formula & space group & case & functional & result & experiment \\
\hline
Cd4HgSe5 & I-4 & - & r2SCAN & hole conductivity effective mass (directional harmonic mean) 0.169 m_e & - \\
tetragonal TiNi2Ga & No. 123 & - & r2SCAN & D_calc 7.664 g/cm3; average nearest-neighbor distance 2.544 Å; lattice parameter along the a axis 3.021 Å; cell parameter along the c axis 5.578 Å; average of the 14 shortest interatomic distances from the Ga site 2.727 Å & - \\
hexagonal RbKNaAs & No. 186 & - & r2SCAN & energy at which optical absorption first reaches 10 per micrometre 1.896 eV; reflectance at 589 nm 34.59 %; refractive index at a wavelength of 589 nm 3.357; 589 nm extinction coefficient 1.244; refractive index at a wavelength of 193 nm 0.736; 193 nm extinction coefficient 0.868 & - \\
trigonal ScCu3P2 & No. 164 & lattice parameters set to YCu3P2 values & HSE06 & near-Fermi-level density of states (DOS, window half-width ≈ 0.2 eV) 0.039 states/eV per atom; VRH shear modulus G 28.63 GPa; polycrystalline Young's modulus (Hill) 77.12 GPa; single-crystal elastic constant C11 172.3 GPa; single-crystal elastic constant C12 80.64 GPa; single-crystal elastic constant C13 49.49 GPa & - \\
SiSbTe3 & Cm & - & rev-vdW-DF2 & calculated band gap Eg 0.00 eV & SiSbTe3 (R-3): band gap 0.6 eV (powder, optical absorption edge) \\
Cs4Hg4Tl4BiSb3 & R3m & - & PET-OMat-S (machine-learned potential) & wavenumber of the lowest-lying optical phonon at the Brillouin zone centre (negative if imaginary) 16.05 cm^-1 & - \\
trigonal HfV3In2C2 & No. 156 & - & optB86b-vdW & near-Fermi-level density of states (DOS, window half-width ≈ 0.2 eV) 0.699 states/eV per atom & - \\
trigonal ScTiPbN & No. 164 & - & PET-MAD-S 1.6 (machine-learned potential) & enthalpy of formation -1.19 eV/atom & - \\
rhombohedral Pb2SnHg2Te5 & No. 160 & - & HSE06 & near-Fermi-level density of states (DOS, window half-width ≈ 0.2 eV) 0.167 states/eV per atom & - \\
Au5In2 & Cccm & - & r2SCAN & near-Fermi-level density of states (DOS, window half-width ≈ 0.4 eV) 0.299 states/eV per atom & - \\
rhombohedral Ag5PdAl9 & No. 146 & +3.6% isotropic strain within the (10-10) plane & PET-OMat-S (machine-learned potential) & strain energy per atom 16.66 meV atom⁻¹; average in-plane stress (tensile positive) 3.904 GPa & - \\
Mg2MnWO6 & P21/c & no spin & GAM & calculated band gap Eg 0.00 eV & - \\
hexagonal Hf2N2Se & No. 194 & - & PET-OMat-S (machine-learned potential) & VRH shear modulus G 75.64 GPa; polycrystalline Young's modulus (Hill) 196.5 GPa; single-crystal elastic constant C11 270.9 GPa; single-crystal elastic constant C12 141.2 GPa; single-crystal elastic constant C13 96.57 GPa; single-crystal elastic constant C33 261.0 GPa & - \\
orthorhombic PbGe2Si5 & No. 25 & +2.4% axial strain in the [001] direction & PBEsol & cell volume per atom 22.9 Å³ per atom & - \\
CdMoF6 & R-3 & - & AK13 & largest single-site spin moment (m_max) 1.845 μ_B & - \\
rhombohedral Ni2CuAl4 & No. 166 & - & PBEsol & cell volume per atom 14.7 Å³ per atom & - \\
Pd6CdSb & P4/mmm & - & N12 & cell volume per atom 15.8 Å³ per atom & - \\
C20H18 & C2 & +1.2% biaxial strain in the (001) plane & HLE16 & hole conductivity effective mass (directional harmonic mean) 5.031 m_e & - \\
pyrochlore Lu2V2O7 & - & ferromagnetic & r2SCAN & net magnetic moment μ 0.18 Bohr magnetons per atom & Lu2V2O7 (Fd-3m): net moment 0.176 μB/atom (at 5 K, by magnetisation measurements, on a polycrystal) \\
orthorhombic CaEuFe4Si4 & No. 65 & -1% isotropic strain within the (010) plane & SCAN+rVV10 & net magnetic moment μ 1.07 Bohr magnetons per atom & - \\
orthorhombic Zr2B3 & No. 63 & - & r2SCAN & near-Fermi-level density of states (DOS, window half-width ≈ 0.2 eV) 0.356 states/eV per atom; VRH shear modulus G 187.6 GPa; polycrystalline Young's modulus (Hill) 432.9 GPa; Poisson's ratio (Hill) 0.154; longitudinal sound speed in the polycrystalline material 8.620 km/s; polycrystalline shear wave velocity 5.513 km/s & - \\
WMo2S6 & - & ultrathin sheet & PBEsol+DMFT & maximum dynamically screened moment of a d shell in the paramagnetic state 0.000 μ_B; largest instantaneous d-shell magnetic moment 1.719 μ_B & - \\
Rb2K2AgAuP2 & Pm & +1.5% biaxial strain in the (010) plane & MACE-MPA-0 (machine-learned potential) & cell volume per atom 30.6 Å³ per atom & - \\
orthorhombic Ba3Ge4 & No. 71 & - & PET-OMAD-S (machine-learned potential) & cell volume per atom 29.7 Å³ per atom & Ba3Ge4 (Cmmm): volume 31.12 Å³/atom (diffraction) \\